1. rubidium tellurate (Rb2TeO4) (I4/mmm, No. 139): LDA average volume per atom 15 Å^3/atom
2. InAl4As4Sb (I-4m2, No. 119): LDA average volume per atom 24 Å^3/atom
3. In2Al4As5Bi (P3m1, No. 156), -0.75% biaxial strain in the (0001) plane: HSE06 average volume per atom 26 Å^3/atom
4. Sc3CoIn (P63/mmc, No. 194): MACE-MPA-0 (machine-learned potential) average volume per atom 21 Å^3/atom
5. zinc telluride (ZnTe) (P63/mmc, No. 194), started as NiAs type: PET-MAD-S 1.6 (machine-learned potential) average volume per atom 24 Å^3/atom; vs experiment: ZnTe (F-43m): volume 28.22 Å³/atom (diffraction)
6. ZrTi2V6 (C2/m, No. 12): SOGGA11 average volume per atom 16 Å^3/atom
7. Hf2MoGa2 (P4/mbm, No. 127): r2SCAN average volume per atom 17 Å^3/atom
8. InGe2Te3 (Immm, No. 71): PET-OMat-S (machine-learned potential) average volume per atom 28 Å^3/atom
9. Pt2Ag (Cmmm, No. 65): SevenNet-0 (machine-learned potential) average volume per atom 16 Å^3/atom
10. CAuClSe (Cmcm), -1% biaxial strain in the (010) plane: r²SCAN+D3(BJ) average volume per atom 26 Å^3/atom
11. C14H16Ag2N6O8 (P-1, No. 2): rVV10 average volume per atom 10 Å^3/atom; vs experiment: volume 10.18 Å³/atom (153 K, diffraction)
12. AlB2-type tantalum diboride (P6/mmm, No. 191): BLYP average volume per atom 10 Å^3/atom; vs experiment: volume 8.81 Å³/atom (diffraction)